Simulation summary

the nickel orthotitanate (100) surface (space group No. 227) was studied in RPBE, where its adsorption energy of Cl by RPBE equals 0.04 eV.
V2O3 (space group C2/c) was studied in r2SCAN+U, where its largest atomic moment equals 1.46 μB, its magnetisation equals 0.00 T and its lead of parallel spins over the best other order equals -28 meV per magnetic atom. As measured, V2O3 (C2/c) has an ordered moment of 1.2 μB (monoclinic, for V, low-temperature insulating phase).
Within DFT-r2SCAN, hcp scandium (space group No. 194) (no spin) is found to have a calculated band gap of 0.00 eV. As measured, Sc (P63/mmc) has a band gap of 0 eV (a metal, no gap).
Within DFT-HSE06, the iron titanium oxide Fe11Ti5O24 (space group No. 1) is found to have a density of 4.98 g/cm³ and an energy above competing phases of 32 meV/atom.
Within DFT-HSE06, BeSiO3 (space group P21) is found to have a calculated least direct gap of 7.66 eV.
Bi2Al4O9 (space group Pbam) was studied in DFT-r2SCAN, where its energy of formation equals -2.66 eV per atom.
the platinum vanadium oxide PtVO4 (space group No. 65) was studied in DFT-r2SCAN, where its energy of formation equals -1.65 eV per atom.
the sodium strontium iron fluoride NaSrFeF6 (space group No. 19) was studied in r2SCAN+U, where its shear modulus equals 18 GPa and its Young's modulus equals 48 GPa.
Within DFT-r2SCAN, the lithium barium telluride Li2BaTe2 (space group No. 62) is found to have an electronic permittivity by r2SCAN of 5.50.
Within DFT-r2SCAN, KTi4S8 (space group R-3m) is found to have a bulk modulus of 27 GPa.
Within DFT-r2SCAN, the strontium lead sulfide SrPbS2 (space group No. 129) is found to have a net moment of 0.00 μB per atom.
Within DFT-r2SCAN, CaV3O6 (space group Immm) is found to have a shear modulus of 92 GPa and a Young's modulus of 234 GPa.
Within DFT-r2SCAN, the (100) surface of Ca-Ir compound Ca2Ir (space group No. 140) is found to have a work function of 2.54 eV.
Within DFT-r2SCAN, the (0001) surface of Ru-Ir compound Ru4Ir3 (space group No. 176) is found to have an adsorption energy of whole H2O in r2SCAN of -0.64 eV.
Nb2Se (space group C2/m) was studied in r2SCAN+rVV10, where its density equals 7.90 g/cm³, its energy above competing phases equals -18 meV/atom, its cohesive energy equals 6.05 eV/atom and its states at Fermi level equals 0.51 per eV per atom.
Within DFT-r2SCAN, Hf3TaC4 (space group P4/mmm) is found to have a net moment of 0.00 μB per atom.
the Sc-Zr compound ScZr (space group No. 187) was studied in r2SCAN+rVV10, where its shear modulus equals 41 GPa and its Young's modulus equals 105 GPa.
the zirconium gallium oxide Zr3GaO (space group No. 63) was studied in DFT (LDA), where its shear modulus equals 82 GPa and its Young's modulus equals 210 GPa.
BaIn2S2Te2 (space group No. 66) was studied in DFT-HSE06, where its calculated band gap equals 2.49 eV.
Within DFT-r2SCAN, the (130) surface of MgAl2O4 (space group Cmcm) is found to have a surface energy of 1.30 J/m². As measured, MgAl2O4 (spinel, Fd-3m) has a mean surface energy of 1.8 J/m² (surface enthalpy, derived indirectly, oxide melt solution calorimetry).
The (100) surface of titanium oxide Ti3O4 (space group No. 139) was studied in DFT-r2SCAN, where its work function equals 2.43 eV.
AlAsSZn (space group No. 160) was studied in r2SCAN+rVV10, where its bulk modulus equals 77 GPa.
Within r2SCANh, Ag2MgSiTe4 (space group No. 121) is found to have a net moment of 0.00 μB per atom.
The (010) surface of lutetium molybdenum oxide LuMoO4 (space group No. 15) was studied in DFT-r2SCAN, where its surface energy equals 0.84 J/m².